Calculated properties

According to mBEEF, lutetium copper oxide (LuCuO₂) in P6₃/mmc, hexagonal has a calculated lowest direct bandgap of 2.995 eV.
At the r²SCAN level, Ga7As6P in I-4m2 shows a calculated lowest direct bandgap of 1.131 eV.
At the BLYP level, cadmium indium aluminum selenide (CdInAlSe₄) in I4̄, tetragonal shows a calculated lowest direct bandgap of 1.235 eV.
At the LDA level, Al₂In₄AsPSb₄ in C2, monoclinic (under an applied pressure of 1 GPa) shows a calculated lowest direct bandgap of 0.200 eV.
According to mTASK, CaPbO2S in P4mm (on the lattice of CaSnO2S) has a calculated lowest direct bandgap of 0.883 eV.
At the r2SCAN0 level, Cd₂Si₂PSbAs₂ in C2, monoclinic (uniaxial strain ∥ [010]: +2%) shows a calculated lowest direct bandgap of 2.051 eV, an E(ε) − E(0) of 2.206 meV atom⁻¹ and a uniaxial tensile stress (negative in compression) of 1.477 GPa.
At the SCAN level, rubidium yttrium telluride (RbYTe₂) in R3m, rhombohedral shows a calculated lowest direct bandgap of 2.350 eV.
According to PBEsol, AlYLi₂Se₂S₂ in C2, monoclinic has a calculated lowest direct bandgap of 2.816 eV.
According to PBEsol+D3(BJ), GeF4 in I-43m has a calculated lowest direct bandgap of 5.278 eV.
At the HSE06 level, K₃Rb₃OTe₂ in Fmm2, orthorhombic shows a calculated lowest direct bandgap of 2.082 eV.
According to HSE03, aluminum nitride (AlN) in P4₂/mnm, tetragonal has a calculated lowest direct bandgap of 5.001 eV. Measurements on AlN (F-43m) find a smallest direct gap of 5.93 eV (film, spectroscopic ellipsometry).
According to GW (G0W0 from PBE), ScSeCl in F4̄3m, cubic has a calculated lowest direct bandgap of 2.646 eV and a median of the optical transition energies of 5.235 eV.
At the PBE0-1/3+SOC level, Zn₃Te₂Cl₂ in I2₁3, cubic shows a calculated lowest direct bandgap of 3.671 eV, a GH of 7.27 GPa, a VRH-averaged elastic modulus E of 20.06 GPa, a C11 of 30.49 GPa, a C12 of 26.80 GPa and a C44 of 16.41 GPa.
At the HSE06 level, MgCdZn2S4 in Amm2 shows a calculated lowest direct bandgap of 2.874 eV.
At the DSH level, lithium oxide (Li₂O) in Fm3̄m, cubic (uniaxial strain ∥ [001]: +3%) shows a calculated lowest direct bandgap of 9.088 eV.
At the HISS+SOC level, BiSbTe3 in P2/m (at 1.5 GPa) (remark: doubtful: the k-points may have missed a band edge, or a crossing of bands) shows a calculated lowest direct bandgap of 0.461 eV.